DFT results

## rhombohedral LaFeO3 (R-3c), -3% uniaxial strain along [0001]
r²SCAN-L results
D(E) averaged from about 0.2 eV below to about 0.2 eV above EF: 0.478 states/eV per atom
spin polarization P close to the Fermi level: -47.74 %
maximum atom-resolved spin moment: 3.371 μ_B
experiment: unstrained LaFeO3 (Pnma): ordered moment = 4.4 μB (for Fe, 110 K, neutron powder diffraction)

## wurtzite cadmium selenide, +1.12% shear deformation between [1-100] and [0001]
r2SCAN meta-GGA results
remark: doubtful
lattice thermal conductivity κ⊥ (normal to c) at 300 K: 7.358 W/(m K)
experiment: unstrained CdSe (hexagonal, point group 6mm, P63mc): thermal conductivity = 6.2 W/(m K) (single crystal, in the basal plane, 293 K)

## monoclinic ordered MgLaLiSi1.5Ge0.5 (C2)
DFT (PBEsol) results
cell volume per atom: 20.3 A^3/atom

## monoclinic Mg4Zn2S4TeSe (Cm)
HSE12 results
reciprocal of the direction-averaged inverse hole effective mass: 0.680 mₑ
polycrystalline shear modulus in the Voigt-Reuss-Hill approximation: 22.17 GPa
Hill Young's modulus EH: 59.04 GPa
maximum phonon frequency at Γ (simulation cell): 351.7 cm⁻¹
ΔE_mix vs. Cmc21 Mg2ZnS2Se and Cmc21 Mg2ZnS2Te: 4.411 meV atom⁻¹
Voigt-Reuss-Hill Poisson ratio ν_VRH: 0.331

## monoclinic BaSr2NiS4 (C2/c)
r2SCAN meta-GGA results
remark: not the ground state
cell volume per atom: 26.2 A^3/atom

## SrPbSO6 (P312)
SCAN0 results
calculated min. direct gap: 4.079 eV

## cubic Sr2ScNbO6 (Fm-3m)
DFT (PBEsol) results
bulk modulus B0: 164 GPa

## tetragonal CGe2Si5 (I-42m)
HSE06 hybrid DFT results
calculated E_gap: 0.74 eV

## tetragonal Tl2BiOF5 (I4mm)
HSE06 hybrid DFT results
remark: without LO-TO splitting
highest optical phonon frequency at Γ: 688 cm⁻¹

## trigonal WTiSe3Te (P3m1), -4.5% isotropic strain within the (0001) plane
rVV10 results
cell volume per atom: 21.8 A^3/atom

## Zr2Ru (P-3m1)
r2SCAN meta-GGA results
D_calc: 8.358 g/cc
mean nearest-neighbour distance: 2.805 Å
lattice parameter a: 4.785 Å
lattice constant c: 5.682 Å
mean distance d_avg of the 8 nearest atoms from the Zr site: 2.910 Å

## Ni2AuAg (Fm-3m)
r2SCAN meta-GGA results
magnetic moment per atom: 0.18 μB/atom

## monoclinic LiHgBr3 (C2/m)
CHGNet 0.3.0+D3(BJ) (machine-learned potential) results
cell volume per atom: 28.5 A^3/atom

## monoclinic Sc4CB (P2/m), in the Sc4CN lattice
HSE06 hybrid DFT results
calculated E_gap: 0.00 eV

## orthorhombic ordered Ga0.5Al0.5P0.5Sb0.5 (I2_12_12_1)
DFT-LDA results
average electron effective mass: 0.12 mₑ

## SrCoO6Br (P312)
HSE06 hybrid DFT results
lowest ω_opt(Γ) (< 0 if imaginary): 125.6 cm⁻¹

## Mg2NbN3 (C2/c)
HISS+SOC results
calculated min. direct gap: 3.544 eV

## tetragonal CsKSe (P4_2/mmc)
SG4 results
remark: without LO-TO splitting
highest optical phonon frequency at Γ: 116 cm⁻¹

## triclinic AsOF (P-1), at 2 GPa
r²SCAN+D3(BJ) results
lowest ω_opt(Γ) (< 0 if imaginary): 97.30 cm⁻¹

## CuPN2 (I-42d)
r2SCAN meta-GGA results
cell volume per atom: 9.5 A^3/atom

## hexagonal Nb3C2P (P6_3/mmc)
HSE06 hybrid DFT results
lowest ω_opt(Γ) (< 0 if imaginary): 93.95 cm⁻¹

## cubic ordered Ta0.75Nb0.25CoGe (P-43m)
HSE12 results
cell volume per atom: 14.9 A^3/atom

## tetragonal strontium thioaluminate (SrAl2S4) (I422), +0.8% isotropic strain within the (110) plane
DFT (PBEsol) results
remark: without LO-TO splitting
highest optical phonon frequency at Γ: 500 cm⁻¹

## trigonal Sc2GeSb2Te7 (P-3m1), +1% isotropic strain within the (0001) plane
SCAN+rVV10 results
cell volume per atom: 31.1 A^3/atom